Computed values

Formula & Space group & Case & Functional & Result & experiment \\
\hline
ScSbO₄ & P2/c, no. 13 & - & DD-r2SCANH with spin-orbit coupling & computed band gap E_g 5.81 eV & - \\
LaLi₃I₆ & C2/m, no. 12 & - & r2SCAN+rVV10 & volume per atom 34.8 Å3/atom & - \\
Sn₂InAuZn₂Te₈ & P4̄, no. 81 & - & r2SCAN+rVV10 & compression modulus 31 GPa & - \\
Pd₃K₄Cs₂C₆ & P31m, no. 157 & - & DFT (r2SCAN) & maximum directional lattice thermal conductivity at 300 K from the Boltzmann transport equation with r2SCAN 6.89 W/(m·K) & - \\
NiLa₂I & P6₃/mmc, no. 194 & - & DFT (PBEsol) & density ρ 6.47 g/cm3; decomposition energy (negative if stable) 27 meV atom⁻¹; density of states at the Fermi level 0.91 per eV per atom & - \\
PtNiNa₄O₄ & Pmmm, no. 47 & - & DFT (r2SCAN) & density ρ 5.30 g/cm3; decomposition energy (negative if stable) 28 meV atom⁻¹; E_coh per atom 3.89 eV atom⁻¹ & - \\
VTiO₄ & I4₁md, no. 109 & - & r2SCAN+U & volume per atom 10.1 Å3/atom & - \\
CuO & Pbam, no. 55 & - & r2SCAN+U & density ρ 6.32 g/cm3; decomposition energy (negative if stable) 28 meV atom⁻¹ & CuO (C2/c): density 6.4 g/cm³ (293 to 298 K) \\
Sn₂KSbSe₆ & P3̄1m, no. 162 & temperature: 600, bands: hse06, doping: 21 & r2SCAN's bands fitted to HSE06's (with spin-orbit coupling) & HSE06+SOC band gap of the bands used (negative for band overlap) 0.99 eV & - \\
MgSc2Hf2TiN6 & C2/m & - & DFT (r2SCAN) & formation enthalpy -1.93 eV atom⁻¹ & - \\
orthorhombic ZnSiO₃ pyroxene & - & - & G0W0 from r2SCAN (with r2SCAN's spin-orbit coupling added) & minimum vertical band gap from one-shot GW with spin-orbit coupling 6.68 eV; lowest direct bandgap relative to the fundamental bandgap (one-shot GW with spin-orbit interaction) 0.00 eV & - \\
Cu₂GeTe₂Se & Imm2, no. 44 & - & r2SCAN+rVV10 & magnetic moment per atom 0.00 μ_B/atom & - \\
TlTe3 & Im-3m & (100) surface & r2SCAN+rVV10 & workfunction 4.04 eV & - \\
CdGa12P12S & R3 & - & r2SCANh & magnetic moment per atom 0.00 μ_B/atom & - \\
Al₃InZnAs₄Se & Cm, no. 8 & temperature: 300 & DFT (r2SCAN) & maximum directional lattice thermal conductivity at 300 K from the Boltzmann transport equation with r2SCAN 15.60 W/(m·K); direction-averaged phonon thermal conductivity of the isotopically pure crystal at 300 K from the Boltzmann transport equation with r2SCAN 13.10 W/(m·K); four-phonon contribution to the total scattering rate of heat-carrying phonons at 300 K (BTE, r2SCAN) 8.1 %; cutoff MFP giving half of the total lattice thermal conductivity at 300 K by the BTE with the r2SCAN meta-GGA 246.6 nm; lattice thermal conductivity along the a axis at 300 K from the Boltzmann transport equation with r2SCAN 11.99 W/(m·K); b-axis κ_l at T = 300 K obtained by solving the BTE with the r²SCAN functional 15.60 W/(m·K) & - \\
β-MnO2 & P42/mnm & (110) surface & DFT (r2SCAN) & surface energy 1.21 J/m^2 & - \\
NbTeSe₄ & P2₁/c, no. 14 & - & vdW-DF3-opt2 & volume per atom 26.2 Å3/atom & - \\
AlZn₂Cu & P4mm, no. 99 & - & DFT (PBEsol) & magnetic moment per atom 0.00 μ_B/atom & - \\
MnHf & Pm3̄m, no. 221 & - & DFT (r2SCAN) & magnetic moment per atom 1.19 μ_B/atom & - \\
BN & P6₃/mmc, no. 194 & - & DFT (r2SCAN) & computed minimum vertical gap between the valence and conduction bands 5.31 eV & BN (hexagonal (layered), P63/mmc): smallest direct gap 6.42 eV (film, 300 K, photocurrent excitation spectroscopy) \\
IrMg₃O₆ & R3̄, no. 148 & - & DFT (r2SCAN) & fraction of the positive contribution to thermal expansion canceled by modes with negative Grüneisen parameters at 300 K (r2SCAN) 0.00 %; r2SCAN full-QHA average linear CTE at 300 K 9.6 ppm/°C & - \\
SnCaO₃ & Pnma, no. 62 & - & DFT (r2SCAN) & density ρ 5.55 g/cm3; decomposition energy (negative if stable) -24 meV atom⁻¹; E_coh per atom 5.27 eV atom⁻¹ & density 5.572 g/cm³ (perovskite type, X-ray cell volume) \\
AgLuBaTe₃ & Cmcm, no. 63 & - & hybrid DFT (HSE06) & computed band gap E_g 1.40 eV & - \\
SrLi₂SiTe₄ & I4̄2m, no. 121 & - & HSE06+D3 & computed minimum vertical gap between the valence and conduction bands 1.11 eV; density ρ 4.80 g/cm3; decomposition energy (negative if stable) 0 meV atom⁻¹ & - \\